Computed values

* Ru₂B₃ (P6₃/mmc), substitutional carbon on the boron site (3-fold site), with 5.56% carbon: DFT-LDA density of states within about 0.4 eV of the Fermi energy 0.255 states/eV per atom
* HfTiO4 (I-4m2), (100) surface, 3.9 Å film: HSE06 hybrid DFT E_vac − E_CBM 2.89 eV
* CaY₂Te₂Se₂ (P2/m), substitutional arsenic on the selenium site, site fraction 1/8: r2SCAN meta-GGA net spin magnetic moment per cell 1 μ_B, maximum spin magnetic moment on a single atom 0.307 μ_B
* chalcopyrite AgAlS₂: MACE-MPA-0 (machine-learned potential) heat of formation -0.77 eV atom⁻¹
* SnGe2SeTe2 (P3m1), (010) surface, 4.2 Å film: PET-MAD-S 1.6 (machine-learned potential) E_surf 0.22 J/m²
* KNaTaNbO₆ (F4̄3m): DFT (PBE) calculated band gap 1.85 eV
* NbSiC₂ (P6₃mc), (112̄0) facet, 6.4 Å thin film: DFT-LDA (remark: doubtful: it includes the strain energy of another functional's geometry) E_surf 2.14 J/m²
* Ga₂NAs (R3m), (112̄0) facet, 7.2 Å thin film: DFT (PBE) calculated minimum direct band gap 0.629 eV
* ordered Mg₀.₂₅Zn₀.₇₅O (P3m1): MACE-MPA-0 (machine-learned potential) volume per atom 12.3 Å³ per atom
* ordered W₀.₇₅Mo₀.₂₅Si₂ (Cmmm), (010) facet, 3.9 Å thin film: DFT-LDA density of states within about 0.2 eV of the Fermi energy 1.159 states/eV per atom
* BaSrNbTiO₆ (P4/nmm): DFT (PBE) (remark: doubtful: it includes the strain energy of another functional's geometry) heat of formation -3.09 eV atom⁻¹
* A15 Mo3Ga (Pm-3n), Pb substituting for Ga, 1 in 8: r2SCAN meta-GGA unit-cell parameter a 4.974 Å, mean distance between the dopant and its 12 nearest neighbours 2.851 Å, volumetric strain based on volume per atom 1.733 %
* orthorhombic perovskite SrRuO₃, (001) facet, 11.1 Å thin film: DFT (PBE) vacuum work function 4.59 eV; vs measured: SrRuO3 (Pnma): work function 5.3 eV
* pyrite-type SnO2 (Pa-3), (001) surface, 5.1 Å film: DFT (PBE) VBM depth below vacuum 7.52 eV; vs measured: SnO2 (P42/mnm): ionisation energy 8.6 eV
* BaI2 (P-62m), Te substituting for I (11-fold site), 16.7% Te: r2SCAN meta-GGA calculated widest gap in the density of states around E_F 1.926 eV, calculated energy gap between occupied and unoccupied states 0.571 eV
* RhNiAs (P4/nmm), (100) facet, 8.9 Å thin film: r2SCAN meta-GGA vacuum work function 4.91 eV
* antiferrodistortive SrTiO₃: DFT (PBE) volume per atom 12.3 Å³ per atom; vs measured: volume 11.84 Å³/atom (diffraction)
* LiTiO₂, (001) film, ≈8 Å thick, Ti → Fe substitution at the outermost Ti sites: DFT (PBEsol) density of states within about 0.2 eV of the Fermi energy 0.323 states/eV per atom, spin polarization near the Fermi level -64.20 %, maximum spin magnetic moment on a single atom 3.341 μ_B
* ordered Hg₀.₁₂₅Zn₀.₈₇₅Te (Pm), substitutional boron on the zinc site (site 7 of 7), with 7.14% boron: DFT (PBEsol) unit-cell parameter a 7.464 Å, cell parameter along the b axis 4.326 Å, c 14.24 Å, mean distance between the dopant and its 4 nearest neighbours 2.390 Å, volumetric strain based on volume per atom -1.599 %
* Bi₂Sb₂SeTe₅ (Cm), substitutional tin on the bismuth site (site 1 of 2), site fraction 1/6: PBE+D3(BJ) unit-cell parameter a 7.400 Å, cell parameter along the b axis 4.266 Å, c 19.97 Å, mean distance between the dopant and its 6 nearest neighbours 3.111 Å, volumetric strain based on volume per atom -0.985 %
* Bi₂O₂Te (I4/mmm), neutral bismuth monovacancy, 25-atom simulation cell: DFT-LDA density of states within about 0.4 eV of the Fermi energy 0.327 states/eV per atom
* Hf4ZrC5 (C2/m): r2SCAN meta-GGA density of states within about 0.2 eV of the Fermi energy 0.123 states/eV per atom
* Cd₅HgS₂Se₄ (P3m1), neutral sulfur monovacancy (next to 4 Cd), 36-atom simulation cell: DFT (PBE) average displacement of first-nearest-neighbor atoms away from the defect site -0.029 Å, max. displacement of host atoms 0.746 Å
* Fe₃PtNi₂ (Cmmm), (100) facet, 3.7 Å thin film: SevenNet-0 (machine-learned potential) E_surf 1.79 J/m²
* CdZnO2 (Pmn21), (010) surface, 18.3 Å film: r2SCAN meta-GGA vacuum work function 5.53 eV
* Pt₄S₄TeSe₃, substitutional gallium on the platinum site (next to 3 S and 3 Se) in a sheet, with 8.33% gallium: HSE03 (remark: doubtful: the k-mesh, or the interpolation on it, may be too coarse) maximum spin magnetic moment on a single atom 0.081 μ_B
* GaAl₅ (C2/m), (100) facet, 12.1 Å thin film: DFT (PBEsol) E_surf 1.05 J/m²
* BaMg₂P₂ (P3̄m1), (112̄0) facet, 11.0 Å thin film: PBE+D4 VBM depth below vacuum 4.05 eV
* RuZr, (110) film, ≈11 Å thick, Ru → Mo substitution at the outermost Ru sites: DFT (PBEsol) vacuum work function 4.50 eV
* Hf₇ZrCN₇ (P1): r2SCAN meta-GGA density of states within about 0.4 eV of the Fermi energy 0.220 states/eV per atom
* ilmenite NiTiO₃, (0001) facet, 18.1 Å thin film: DFT (PBEsol) maximum spin magnetic moment on a single atom 1.446 μ_B
* Ti₃MoAl₈ (Imm2), neutral carbon in an interstitial position, 24-atom cell, chemical potentials of the pure elements: vdW-DF-cx (remark: doubtful: it includes the strain energy of another functional's geometry) energy of formation 0.06 eV